First-principles data

SevenNet-0 (machine-learned potential) predicts that ordered W0.25Mo0.75N in P-6m2 (+1% uniaxial strain along [1-100]) has an energy relative to the unstrained cell of 0.856 meV/atom and a uniaxial stress, positive in tension of 2.662 GPa. optB86b-vdW gives Nb4Se5Te3 in P3m1 (remark: doubtful: it includes the strain energy of another functional's geometry) an energy of formation of -0.69 eV/atom. DFT-r2SCAN predicts that trirutile Li2TiF6 has a theoretical band gap of 5.11 eV. AM05 predicts that ordered NbAs0.25P0.75 in P1 (remark: doubtful: it includes the strain energy of another functional's geometry) has an energy of formation of -0.98 eV/atom. GFN1-xTB (tight binding) predicts that Co1 Ni3 Si8 in C2/m (+2% biaxial strain in the (100) plane) has a volume of 14.8 Å³/atom. DFT-PBEsol gives HfZrSi2O8 in I-4m2 (-4.5% biaxial strain in the (110) plane) a lattice constant a of 6.630 Å, a lattice constant c of 5.704 Å, a density of 6.042 g/cm³, a mean distance to the nearest neighbour of 1.696 Å, a shortest distance from O to its first shell of neighbours of 1.610 Å and a longest distance from O to its first shell of neighbours of 1.611 Å. revPBE predicts that B2 NiMn (-4.5% uniaxial strain along [111]) has a density of states within about 0.2 eV of the Fermi level of 0.741 states/eV per atom, a mean Fermi velocity of 3.522 10⁵ m/s, a spin polarisation near the Fermi level of -57.36 %, a largest spin moment on one atom of 3.548 μB, an energy relative to the unstrained cell of 22.78 meV/atom and a uniaxial stress, positive in tension of -13.20 GPa. DFT-r2SCAN gives MoAg in Cmmm (+1% biaxial strain in the (100) plane) a density of states within about 0.2 eV of the Fermi level of 0.683 states/eV per atom, a mean Fermi velocity of 5.704 10⁵ m/s, an energy relative to the unstrained cell of 0.327 meV/atom and a mean in-plane stress, positive in tension of 0.455 GPa. DFT-PBEsol predicts that a 2D sheet of Ge1 S1 Sb2 Te3 (-1.6% uniaxial strain along a shortest lattice vector) (remark: doubtful) has an ionization energy of 4.38 eV. RPBE gives Cd3 S2 Se2 Sn1 in P3m1 a volume of 30.7 Å³/atom. PBE+SOC predicts that C2 Ge1 Pb3 in P3m1 has a density of states within about 0.2 eV of the Fermi level of 0.223 states/eV per atom. DFT (LDA) gives wurtzite CuCl a theoretical band gap of 0.50 eV. Experiment gives CuCl (F-43m) a band gap of 3.4 eV. PET-OMat-S (machine-learned potential) predicts that B1 In5 N6 in P31m has a volume of 13.8 Å³/atom. PET-OMat-S (machine-learned potential) predicts that C2 Ca1 in I4/mmm has a volume of 16.1 Å³/atom. In the lab, C2 Ca1 (P-1) shows a volume of 16.32 Å³/atom (diffraction). DFT (LDA) gives B20 MnSi (+2% biaxial strain in the (111) plane) a density of states within about 0.2 eV of the Fermi level of 0.772 states/eV per atom, a spin polarisation near the Fermi level of -28.42 % and a largest spin moment on one atom of 1.226 μB. Measurements on unstrained MnSi (cubic B20, P213) find an ordered moment of 0.4 μB (for Mn, 0 K). DFT (LDA) gives Cd1 Hg1 S5 Zn3 in R3m a volume of 21.2 Å³/atom.